Simulation summary

We ran r2SCAN+rVV10 on Ti3Ru2RhSiP2 [Amm2] and found that its formation energy from the elements is -1.1 eV/atom.

When Cd3Zn5Br16 [C2] is calculated with DFT-r2SCAN, the bulk modulus K is 6 GPa.

When HgZn3Sb8 [P2_1] is calculated with r2SCAN+rVV10, the mean atomic volume is 32 A^3/atom.

We ran DFT-r2SCAN on ZnGa2GeN4 [I-4] and found that its shear modulus μ is 108 GPa and its E is 274 GPa.

When Zr3GeO8 [I-42m] is calculated with r2SCAN, quasi-harmonic to first order, the α_V/3 at 300 K (r2SCAN) is 6.2 ppm/°C, the average linear thermal expansion coefficient from 300 to 1000 K calculated with r2SCAN is 7.5 ppm/°C, the mode-averaged Grüneisen parameter at 300 K calculated with the r²SCAN functional is 1.43 and the isochoric temperature derivative of pressure at 300 K from r2SCAN is 3.96 MPa/K.

As measured, CsNbO3 (P21/c) has a volume of 18.67 Å³/atom (diffraction). When CsNbO3 [P-42_1c] is calculated with DFT-r2SCAN, the mean atomic volume is 22 A^3/atom.

We ran DFT-r2SCAN on Mg4SnAs2Se3 [I-4m2] and found that its mean atomic volume is 27 A^3/atom.

We ran derived from displacements and Berry phases for the dielectric response (r2SCAN+U) on CaVO3 [P21/c] and found that its average polar-mode frequency ⟨ω⟩ is 186 1/cm.

We ran r2SCAN+rVV10 on Os4Te3Se5 [R3] and found that its formation energy from the elements is -0.2 eV/atom.

We ran DFT-r2SCAN on AlSiC2 [P-4m2] and found that its shear modulus μ is 104 GPa and its E is 262 GPa.

When Ga3Al5O12 [P1] is calculated with DFT-HSE06, the calculated band gap is 5.4 eV.

We ran DFT-r2SCAN on NiAlGe [F-43m] and found that its shear modulus μ is 57 GPa and its E is 151 GPa.

We ran Boltzmann equation in PET-MAD, on a structure that the potential relaxed and DFT didn't on Ba2Sc2GeS6 [P-1] (temperature: 300) and found that its coherence fraction κ_C/κ_L at 300 K (MLIP, BTE) is 31.62 %, its Γ_4ph/Γ_total of heat-carrying modes (300 K, BTE, ML potential) is 8.8 %, its Λ_50 at 300 K (phonon BTE, MLIP) is 15.7 nm, its κ_lat (a axis, 300 K, MLIP-BTE) is 1.01 W/(m·K), its κ_lat along the b axis at 300 K from the phonon Boltzmann equation with a machine-learned potential is 0.84 W/(m·K) and its κ_L,c(300 K) from MLIP + phonon BTE is 0.96 W/(m·K).

We ran DFT-HSE06 on MgAg2SiPo4 [I-4] and found that its calculated minimum direct band gap is 0.43 eV.

When Be3WN4 [Pmn2_1] (temperature: 300) is calculated with DFT-r2SCAN, the lattice thermal conductivity along the c axis at 300 K (BTE, r2SCAN) is 30.44 W/(m·K).

We ran r2SCAN+rVV10 on Be3SiSb2Te2 [P-4m2] and found that its shear modulus μ is 44 GPa and its E is 106 GPa.

We ran rev-vdW-DF2 on Pd3Sb2Te2 [R-3m] and found that its magnetic moment is 0.0 μB per atom.

When TaMn2 [P63/mmc] is calculated with r2SCAN+rVV10, the mass density is 11.48 g/cc, the atomization energy per atom is 5.20 eV/atom and the D(E_F) is 0.797 per eV per atom.

When Na3Li3Lu4O9 [R3m] is calculated with DFT-HSE06, the formation energy from the elements is -2.7 eV/atom.

When the (1 1 6) facet of Zr4Si7 [P-4m2] is calculated with DFT-r2SCAN, the surface formation energy is 1.7 J m-2.

We ran r2SCAN+rVV10 on CaHfN2 [R-3m] and found that its bulk modulus K is 185 GPa.

Measurements on BaNb2O6 (orthorhombic) find a density of 5.44 g/cm³ (298 K). When BaNb2O6 [R3m] is calculated with DFT-r2SCAN, the mass density is 5.36 g/cc, the E_compound − E_competing phases is 80 meV/atom and the atomization energy per atom is 6.59 eV/atom.

We ran DFT-r2SCAN on the (0 0 1) facet of Cu3AlGeS5 [P2_1] and found that its surface formation energy is 0.3 J m-2.

We ran DFT-PBEsol on ScZrMo2C4 [P-3m1] and found that its shear modulus μ is 157 GPa and its E is 398 GPa.